Simulation summary

| Formula | Symmetry | Case | Functional | Remark | Result | expt. |
|---|---|---|---|---|---|---|
| orthorhombic NbW | Cmmm | (010) face, 4.6-Å-thick slab | BLYP | - | density of states N(E) averaged over approximately EF ± 0.2 eV 1.225 states/eV per atom | - |
| α-silver difluoride | Pbca | 2D sheet, 2L | rev-vdW-DF2 | doubtful | density of states N(E) averaged over approximately EF ± 0.2 eV 0.637 states/eV per atom | - |
| β-molybdenum monoboride | Cmcm | (001) face, 7.7-Å-thick slab | PBEsol | - | density of states N(E) averaged over approximately EF ± 0.2 eV 0.681 states/eV per atom | - |
| Sb | - | (0001) film, about 7 Å thick | r²SCAN | doubtful | density of states N(E) averaged over approximately EF ± 0.2 eV 0.068 states/eV per atom | - |
| InGaBi₂ | - | (001)-cut slab, slab thickness of about 15 Å | r²SCAN | doubtful | density of states N(E) averaged over approximately EF ± 0.2 eV 0.326 states/eV per atom | - |
| trigonal MoSi₃C₄ | P3m1 | (112̄0) face, 4.7-Å-thick slab | PBE | - | density of states N(E) averaged over approximately EF ± 0.2 eV 0.290 states/eV per atom | - |
| NiCu | P-6m2 | - | optB86b-vdW | - | density of states N(E) averaged over approximately EF ± 0.2 eV 0.844 states/eV per atom; average electron speed at the Fermi level 3.409 10⁵ m/s; largest local magnetic moment (spin contribution) 0.000 μ_B | - |
| merenskyite (palladium ditelluride) | - | (101̄0) face, 17.5-Å-thick slab | PBE | - | density of states N(E) averaged over approximately EF ± 0.2 eV 0.441 states/eV per atom | - |
| tetragonal FePt₂Ni | P4/mmm | (110) face, 3.8-Å-thick slab | LDA | - | density of states N(E) averaged over approximately EF ± 0.2 eV 1.499 states/eV per atom; spin polarisation of the electronic states near the Fermi level -64.09 %; largest local magnetic moment (spin contribution) 3.196 μ_B | - |
| hexagonal Cr₂SbTe | P6̄m2 | (112̄0) face, 8.0-Å-thick slab | LDA | - | density of states N(E) averaged over approximately EF ± 0.2 eV 0.574 states/eV per atom; spin polarisation of the electronic states near the Fermi level 25.17 %; largest local magnetic moment (spin contribution) 3.808 μ_B | - |
| η2-AlCu | C2/m | (100) face, 8.9-Å-thick slab | PBE | - | density of states N(E) averaged over approximately EF ± 0.2 eV 0.360 states/eV per atom | - |
| TiIrSi2 | Pmc21 | (010) surface, 9.3 Å film | PBEsol | - | density of states N(E) averaged over approximately EF ± 0.2 eV 0.702 states/eV per atom | - |
| InGaNSb | R3m | - | PBEsol | - | density of states N(E) averaged over approximately EF ± 0.2 eV 0.212 states/eV per atom | - |
| orthorhombic Fe₃CoPdNi | Amm2 | (010) face, 5.6-Å-thick slab | PBE | - | density of states N(E) averaged over approximately EF ± 0.2 eV 1.090 states/eV per atom; spin polarisation of the electronic states near the Fermi level -71.91 %; largest local magnetic moment (spin contribution) 3.053 μ_B | - |
| MoPAs | Cmc21 | (010) surface, 11.6 Å film | PBEsol | - | density of states N(E) averaged over approximately EF ± 0.2 eV 0.355 states/eV per atom | - |
| hexagonal ScZn₃ | P6₃/mmc | (0001) face, 4.3-Å-thick slab | PBEsol | - | density of states N(E) averaged over approximately EF ± 0.2 eV 1.080 states/eV per atom | - |
| CoPt | - | (001)-cut slab, ~9 Å slab cut parallel to {10-10} of the hexagonal parent structure, with Fe occupying the outermost Pt sites | PBE | - | density of states N(E) averaged over approximately EF ± 0.2 eV 0.948 states/eV per atom; spin polarisation of the electronic states near the Fermi level -62.89 %; largest local magnetic moment (spin contribution) 2.915 μ_B | - |
| orthorhombic Fe₂AlB₂ | Cmmm | - | r²SCAN | - | density of states N(E) averaged over approximately EF ± 0.2 eV 0.172 states/eV per atom; spin polarisation of the electronic states near the Fermi level 37.73 %; largest local magnetic moment (spin contribution) 1.574 μ_B | ordered moment = 1.19 μB (powder, for Fe, 2 K, saturation magnetization per Fe atom) |
| bcc thallium metal | - | (111) face, 5.7-Å-thick slab | RPBE | doubtful | density of states N(E) averaged over approximately EF ± 0.2 eV 0.571 states/eV per atom | - |
| CsCl-type ruthenium monosilicide | - | (110) face, 12.5-Å-thick slab | PBE | - | density of states N(E) averaged over approximately EF ± 0.2 eV 0.311 states/eV per atom | - |
| orthorhombic PtPdNi₂ | Pmmm | - | r²SCAN | - | density of states N(E) averaged over approximately EF ± 0.2 eV 1.161 states/eV per atom; spin polarisation of the electronic states near the Fermi level -70.81 %; largest local magnetic moment (spin contribution) 0.989 μ_B | - |
| rhombohedral ZnGePAs | R3m | - | PBEsol | - | density of states N(E) averaged over approximately EF ± 0.2 eV 0.236 states/eV per atom; average electron speed at the Fermi level 4.323 10⁵ m/s | - |
| MnP-type nickel monosilicide | Pnma | (100) face, 10.2-Å-thick slab | LDA | - | density of states N(E) averaged over approximately EF ± 0.2 eV 0.433 states/eV per atom | - |
| tetragonal CuSnO₂ | P4mm | 2D sheet, 3L | LDA | doubtful | density of states N(E) averaged over approximately EF ± 0.2 eV 0.506 states/eV per atom | - |
| tetragonal YFeNiSi₂ | I4̄m2 | (100) face, 3.8-Å-thick slab | PBEsol | doubtful | density of states N(E) averaged over approximately EF ± 0.2 eV 0.857 states/eV per atom | - |
| hexagonal ScAuGe | P6₃mc | - | rev-vdW-DF2 | - | density of states N(E) averaged over approximately EF ± 0.2 eV 0.303 states/eV per atom | - |
| orthorhombic WMoN₂ | Imm2 | (100) face, 7.1-Å-thick slab | PBEsol | - | density of states N(E) averaged over approximately EF ± 0.2 eV 0.640 states/eV per atom | - |
| orthorhombic WMo₂ | Fmmm | - | PW91 | - | density of states N(E) averaged over approximately EF ± 0.2 eV 0.591 states/eV per atom | - |
| tetragonal LiCoAs | P4/nmm | (001) face, 18.2-Å-thick slab | LDA (VWN) | - | density of states N(E) averaged over approximately EF ± 0.2 eV 0.830 states/eV per atom | - |
| tetragonal SrPdPtAs₂ | P4/nmm | (110) face, 8.9-Å-thick slab | PBEsol | - | density of states N(E) averaged over approximately EF ± 0.2 eV 0.450 states/eV per atom | - |
| ThPb | R-3m | (11-20) surface, 5.2 Å film | r2SCAN+SOC | - | density of states N(E) averaged over approximately EF ± 0.2 eV 0.922 states/eV per atom | - |
| monoclinic Pt₂AgCu₄Al₃ | Cm | (010) face, 8.4-Å-thick slab | PBE | - | density of states N(E) averaged over approximately EF ± 0.2 eV 0.387 states/eV per atom | - |